[EAM (force field)] Fe2Pt3Ni3 (Pmm2), +2.4% biaxial strain in the (001) plane: average volume per atom = 12.5 Å³ per atom
[SevenNet-l3i5 (machine-learned potential)] zinc silicon nitride (P21/c): average volume per atom = 11.1 Å³ per atom
[PBE+D3(BJ)] matlockite-type BaFCl (P4/nmm), +0.8% biaxial strain in the (001) plane: average volume per atom = 23.6 Å³ per atom [experiment: unstrained BaFCl (P4/nmm): volume 23.56 Å³/atom (diffraction)]
[AM05] NbN (Fm-3m): average volume per atom = 10.5 Å³ per atom [experiment: volume 10.57 Å³/atom (diffraction)]
[PBEsol] YInN2 (R-3m), under 1.5 GPa pressure: average volume per atom = 13.3 Å³ per atom
[PET-OMat-S (machine-learned potential)] TiPtSi (Pnma): average volume per atom = 15.0 Å³ per atom
[PBEsol] PbAs2O6 (P-31m), under 7.5 GPa pressure: average volume per atom = 12.0 Å³ per atom
[PBEsol] tin nitride (P31c): average volume per atom = 16.9 Å³ per atom
[SevenNet-0+D3(BJ) (machine-learned potential)] Mg3Cd2ZnSe6 (P1), ordering with Cm symmetry, 40% of pairs unlike: average volume per atom = 26.3 Å³ per atom
[WC] Ti2CSn MAX phase: average volume per atom = 14.7 Å³ per atom
[LDA] CdZn4Se5 (I-4m2), biaxially strained by +2.4% in the (001) plane: average volume per atom = 23.3 Å³ per atom
[PBE+D3] cesium silver antimony iodide (P4/mmm): average volume per atom = 44.7 Å³ per atom
[MACE-MPA-0 (machine-learned potential)] InSc5N6 (P-3m1): average volume per atom = 11.8 Å³ per atom
[r²SCAN] In3Sb (Pmm2), biaxially strained by -2.4% in the (100) plane: average volume per atom = 26.8 Å³ per atom
[PBE+D3(BJ)] MgSn2ZnO4 (P4/nmm), at 3 GPa: average volume per atom = 13.8 Å³ per atom
[MACE-MPA-0 (machine-learned potential)] Sn2GeSiO8 (Pmmm), biaxially strained by +1% in the (100) plane: average volume per atom = 11.0 Å³ per atom
[PBE] Ni4AgZn5 (P4/mmm), +1.5% uniaxial strain along [110]: average volume per atom = 12.9 Å³ per atom
[PBE] HfSiC2 (P3m1), ordering with P3m1 symmetry, 12% of pairs unlike: average volume per atom = 13.2 Å³ per atom
[PBEsol] Cu2Ti3TeP6O24 (R3): average volume per atom = 12.7 Å³ per atom
[PBEsol] Ga2AlP3 (P3m1), +2% biaxial strain in the (0001) plane: average volume per atom = 20.8 Å³ per atom
[PBE] ZrHf3N4 (R-3m): average volume per atom = 11.8 Å³ per atom
[PET-OMat-S (machine-learned potential)] Ga2Al2B3As7 (I-4m2), under 2.5 GPa pressure: average volume per atom = 18.7 Å³ per atom
[MACE-MPA-0 (machine-learned potential)] TaSi4C5 (Imm2): average volume per atom = 11.3 Å³ per atom
[PBEsol] Ni2GeSi (Pmm2): average volume per atom = 12.1 Å³ per atom